First-principles data

monoclinic NaOH [P21/m] by r2SCAN+D4 → atomic volume 10.2 Å³/atom [experiment: volume = 10.98 Å³/atom (diffraction)]
Mo$_3$NbTa [R3m, rhombohedral] by DFT-r2SCAN → atomic volume 16.5 Å³/atom
MoWO$_4$ [P-6m2, hexagonal] by r2SCAN+rVV10 → single-crystal elastic constant C13 14.39 GPa, single-crystal elastic constant C33 65.73 GPa, single-crystal elastic constant C44 15.10 GPa, ν$_H$ 0.263
NaI [Cmmm, orthorhombic] by PBE+D3(BJ) → formation energy -1.40 eV atom⁻¹ [experiment: NaI (Fm-3m): formation enthalpy = -288 kJ/mol (298 K)]
TaSiC$_2$ [P6$_3$mc, hexagonal] by DFT-PBEsol (remark: without LO-TO splitting) → top zone-centre optical mode 712 1/cm
MoW$_2$N$_3$ [P-6m2, hexagonal], ε$_{biax}$ = +2% in the (0001) plane, all other strains zero by DFT-PBEsol → average DOS within approximately ±0.2 eV of the Fermi level 0.557 states/eV per atom, strain energy E$_s$ 20.67 meV per atom, average in-plane normal stress (+ tensile, − compressive) 15.72 GPa
PbGe$_9$ [Cm, monoclinic] by PET-OMAD-S (machine-learned potential) → atomic volume 24.4 Å³/atom
Al$_3$Co [P4/mmm, tetragonal] by DFT-PBEsol → atomic volume 13.9 Å³/atom